Simulation summary

Within DFT-LDA, CrPd8 intermetallic (space group I4/mmm, no. 139) (spins ferromagnetic) is found to have a net spin moment of 0.25 Bohr magnetons per atom.
Within HSE06 hybrid DFT, TiWCSi (space group R3m, no. 160) (+2.4% biaxial strain in the (0001) plane) is found to have a D(E) averaged from about 0.2 eV below to about 0.2 eV above E_F of 0.423 states/eV per atom and a mean Fermi velocity ⟨v_F⟩ of 4.418 10⁵ m/s.
Lu4SnTe4 (space group C2/m) was studied in r2SCAN meta-GGA, where its ρ equals 7.839 g/cc, its mean nearest-neighbour (NN) spacing equals 3.016 Å, its cell length a equals 14.35 Å, its lattice constant b equals 4.295 Å, its cell parameter along the c axis equals 10.56 Å and its conventional unit-cell parameter β equals 120.1 deg.
Within MACE-MPA-0 (machine-learned potential), AgSn2Sb3 (silver tin antimonide) (space group Cm, no. 8) (remark: without LO-TO splitting) is found to have a maximum zone-center phonon frequency (no LO-TO splitting) of 171 cm⁻¹.
Sc3SnO2 (space group P63/mmc) (on the lattice of Sc3SnN2) was studied in r2SCAN+D3(BJ), where its D(E) averaged from about 0.4 eV below to about 0.4 eV above E_F equals 0.470 states/eV per atom.
RuCu2 intermetallic (space group Cmcm, no. 63) was studied in r2SCAN-L, where its heat of formation equals 0.26 eV atom⁻¹.
Ta2Cr intermetallic (space group I4/mmm, no. 139) was studied in MS-PBEl, where its V/N equals 15.6 Å³/atom.
Within r2SCAN meta-GGA, silver(I) dicyanamide (space group Cmcm, no. 63) (+2% uniaxial strain along [001]) (remark: doubtful) is found to have a cell length a of 3.517 Å.
CsBr3 (space group R-3m) was studied in WC (remark: doubtful: it relaxed to a cell whose proportions differ from the given one's by over 8%), where its V/N equals 52.9 Å³/atom.
y-YDS (+6.75% shear strain between [001] and [010]) was studied in r2SCAN meta-GGA, where its electron band mass equals 0.49 mₑ.
Within HSE06 hybrid DFT, Ga2Al3BAs6 (space group Cm, no. 8) (+1.2% biaxial strain in the (010) plane) is found to have a theoretical energy band gap of 1.26 eV.
Within PBEsol+DMFT, ZrScFe7 intermetallic (space group Cm, no. 8) is found to have a theoretical energy band gap of 0.00 eV.
Bi3ScS3Te3 (space group Pm, no. 6) was studied in HSE06 hybrid DFT, where its theoretical energy band gap equals 1.45 eV.
Lu2NBi (space group P4/nmm, no. 129) (at 4 GPa) was studied in r2SCAN meta-GGA, where its cell length a equals 4.380 Å, its cell parameter along the c axis equals 8.683 Å, its ρ equals 11.42 g/cc, its mean nearest-neighbour (NN) spacing equals 2.417 Å, its minimum distance from N to its nearest neighbors equals 2.144 Å and its longest N bond length in the first coordination shell equals 2.283 Å.
ordered In0.5Al0.5P0.5As0.5 (space group P3m1, no. 156) was studied in DFT-LDA, where its theoretical lowest direct bandgap equals 0.998 eV.
Within r2SCAN meta-GGA, ordered Zr0.75Ti0.25CoGe (space group Pm, no. 6) is found to have a theoretical energy band gap of 0.00 eV.
Within r2SCAN meta-GGA, RbLiZrF6 (rubidium lithium zirconium fluoride) (space group P312, no. 149) is found to have a V/N of 17.0 Å³/atom.
Within DFT (PBEsol), Fe2Co2Cu5Au3 intermetallic (space group Cm, no. 8) (-1% biaxial strain in the (001) plane) is found to have a D(E) averaged from about 0.4 eV below to about 0.4 eV above E_F of 0.644 states/eV per atom, a DOS spin polarization near E_F of -52.23 %, a maximum atom-resolved spin moment of 2.766 μ_B, a total energy per atom referenced to zero strain of 1.472 meV per atom and an average in-plane normal stress (+ tensile, − compressive) of -1.964 GPa.
SnReSe4 (tin rhenium selenide) (space group P2/m, no. 10) was studied in rev-vdW-DF2, where its ρ equals 7.404 g/cc, its mean nearest-neighbour (NN) spacing equals 2.556 Å, its cell length a equals 5.575 Å, its lattice constant b equals 3.622 Å, its cell parameter along the c axis equals 6.903 Å and its conventional unit-cell parameter β equals 92.96 deg.
Within PBE0, zinc tungsten oxide (space group I41/a, no. 88) is found to have a theoretical lowest direct bandgap of 4.336 eV.
antifluorite magnesium methanide was studied in PBEsol+D3(BJ), where its V/N equals 12.8 Å³/atom.
Within DFT (PBEsol), La4Ir3Ge (lanthanum iridium germanide) (space group Pmm2, no. 25) (at 4.5 GPa) is found to have a D(E) averaged from about 0.2 eV below to about 0.2 eV above E_F of 0.545 states/eV per atom.
Within r2SCAN meta-GGA, Fe3Ga (space group Immm) is found to have a V/N of 12.2 Å³/atom. As measured, Fe3Ga (Pm-3m) has a volume of 12.45 Å³/atom (diffraction).
Within rev-vdW-DF2, Pt2Ti2MoWS12 (space group C2) is found to have a heat of formation of -0.78 eV atom⁻¹.